Computed values

DFT (PBEsol) predicts that mercury(I) sulfate (Hg$_2$SO$_4$) (#13) has a unit cell dimension b of 4.512 Å, a lattice parameter c of 8.439 Å and a lattice parameter β of 92.49 degrees. Experimentally, it has a = 6.28, b = 4.427, c = 8.367 Å (X-ray diffraction, on the paper's own axes).

revPBE+D3 predicts that rutile tin dioxide (#136) has a calculated E$_g$ (direct) of 0.89 eV. When it is measured, the band gap is 3.7 eV (rutile).

vdW-DF-cx gives magnesium silicide (Mg$_2$Si) (#225) a B$_0$ of 54 GPa. Experiment gives Mg2Si (Fm-3m) a bulk modulus of 55 GPa (Voigt average from measured stiffnesses).

LAK gives CsCl-type CsAu (Pm-3m) an atomic volume of 42.1 Å^3/atom. Experimentally, it has a volume of 38.71 Å³/atom (diffraction).

LAK predicts that chalcopyrite copper aluminum disulfide (#122) has a lattice parameter a of 5.379 Å and a lattice parameter c of 10.537 Å. In the lab, it shows a = 5.323 Å.

DFT-LDA predicts that Mg$_3$SrSiN$_4$ (#88) has an atomic volume of 12.1 Å^3/atom. Experimentally, it has a volume of 12.40 Å³/atom (293 K, diffraction).

RPBE gives CoTiO3 (R-3) an enthalpy of formation of -1.94 eV atom⁻¹. Experimentally, it has a formation enthalpy of -1207.5 kJ/mol (trigonal, 298 K).

RPA gives cubic boron phosphide (on the r2SCAN structure) a binding energy per atom relative to free atoms of 4.98 eV atom⁻¹. As measured, BP (F-43m) has a cohesive energy of 5.04 eV per atom (heats of formation).

HSE06 hybrid DFT predicts that monazite cerium(III) phosphate has a calculated band-gap energy of 4.64 eV.

DFT (PBE) gives Cu$_2$PbO$_2$ (#15) an atomic volume of 15.8 Å^3/atom. Experimentally, it has a volume of 15.08 Å³/atom (diffraction).

HSE06, corrected for spin-orbit coupling predicts that BiAgP$_2$S$_6$ (#2) (remark: it relaxed far from the starting structure) has a calculated band-gap energy of 1.79 eV. Experimentally, BiAgP2S6 (P-1) has a band gap of 1.7 eV (powder, 295 K, diffuse reflectance).

revPBE predicts that strontium nitrate (Sr(NO$_3$)$_2$) (#205) has a high-frequency relative permittivity of 2.37. When Sr(NO3)2 (Pa-3) is measured, the electronic permittivity is 2.46.